DFT (r2SCAN) run on orthorhombic NaIO2F2 (Cmcm, orthorhombic) finished: bulk modulus = 32 GPa
DFT-PBE run on rhombohedral nickel rhodium fluoride NiRhF6 (R-3, rhombohedral) finished: magnetic moment = 0.38 μB/atom
hybrid DFT (HSE06) run on Bi2Sn2Ge5Te10 (R3m) finished: calculated least direct gap = 0.51 eV
r²SCAN+rVV10 run on tetragonal AgSrTeCl (P4/nmm, tetragonal) finished: formation energy = -1.62 eV/atom
r²SCAN+U run on Rb2ZnCrF6 (P4/mmm) finished: lead of parallel spins over the best other order = -2 meV per magnetic atom
DFT (r2SCAN) run on orthorhombic NbLiB3H (Imma, orthorhombic), spin polarisation off finished: formation energy = -0.56 eV/atom
r²SCAN+D4 run on triclinic tungsten oxytetrafluoride (P-1, triclinic) finished: formation energy = -2.71 eV/atom [lab value: WOF4 (C2/m): formation enthalpy = -1407 kJ/mol (298 K)]
Slack's formula on r²SCAN's elastic constants run on double perovskite Sr2AlTaO6 (Fm-3m) finished: lattice thermal conductivity at 300 K by Slack's formula = 27.2 W/(m K)
DFT (r2SCAN) run on orthorhombic potassium copper carbide K3CuC4 (Pbam, orthorhombic) finished: density = 1.99 g/cm³, energy above competing phases = 245 meV/atom, cohesive energy = 4.40 eV/atom
DFT-PBEsol run on tetragonal zirconium manganese arsenide ZrMn4As2 (P4_2/mnm, tetragonal) finished: density = 8.29 g/cm³, states at Fermi level = 0.70 per eV per atom
r²SCAN+rVV10 run on rhombohedral silver zinc chloride Ag3Zn2Cl10 (R-3, rhombohedral) finished: calculated band gap = 0.19 eV
hybrid DFT (HSE06) run on CsCuO2 (Cmcm) finished: formation energy = -0.94 eV/atom
DFT (r2SCAN) run on orthorhombic VCoNi2 intermetallic (Cmcm, orthorhombic) finished: density = 8.66 g/cm³, energy above competing phases = 16 meV/atom, cohesive energy = 4.83 eV/atom, states at Fermi level = 0.60 per eV per atom
DFT (r2SCAN) run on hexagonal Ni3Pt intermetallic (P6_3/mmc, hexagonal) finished: density = 12.90 g/cm³, energy above competing phases = 33 meV/atom, cohesive energy = 4.97 eV/atom, states at Fermi level = 0.91 per eV per atom
r²SCAN+D4 run on rhombohedral CdSbO3 (R3, rhombohedral) finished: magnetic moment = 0.00 μB/atom
DFT (r2SCAN) run on hexagonal UNiGa intermetallic (P-62m, hexagonal) finished: magnetic moment = 0.00 μB/atom [lab value: saturation moment per atom = 0.433 μB (single crystal, along c)]
DD-r²SCANH with spin-orbit coupling run on monoclinic potassium bismuth fluoride KBiF4 (P2_1, monoclinic) finished: calculated band gap = 7.67 eV
r²SCAN+U run on Ba3Ni2O4(PO4)2 (P-3m1) (remark: the magnetic order is undecided) finished: magnetic moment = 0.02 μB/atom
a study of an altermagnet's splitting in HSE06 (with r²SCAN's k-mesh correction) run on monoclinic strontium copper fluoride SrCuF5 (C2/c, monoclinic) (remark: from a coarse k-mesh) finished: mean altermagnetic splitting in HSE06 = 0.020 eV
DFT (r2SCAN) run on rhombohedral vanadium beryllium silicide V2Be3Si (R-3m, rhombohedral) finished: density = 4.28 g/cm³, cohesive energy = 4.69 eV/atom, states at Fermi level = 0.10 per eV per atom
r²SCAN+U run on tetragonal thorium vanadium oxide ThVO4 (P4/nmm, tetragonal) finished: formation energy = -3.23 eV/atom
DFT (r2SCAN) run on cubic cesium potassium indium hydride Cs2KInH6 (Fm-3m, cubic) finished: density = 3.68 g/cm³, cohesive energy = 2.08 eV/atom
DFT-PBE run on orthorhombic Fe2PrSiC (Cmcm, orthorhombic) finished: shear modulus = 52 GPa, Young's modulus = 139 GPa
DFT (r2SCAN) run on monoclinic trinickel disulfide (Pc, monoclinic) finished: volume = 13.2 Å³/atom [lab value: Ni3S2 (R32): volume = 13.50 Å³/atom (diffraction)]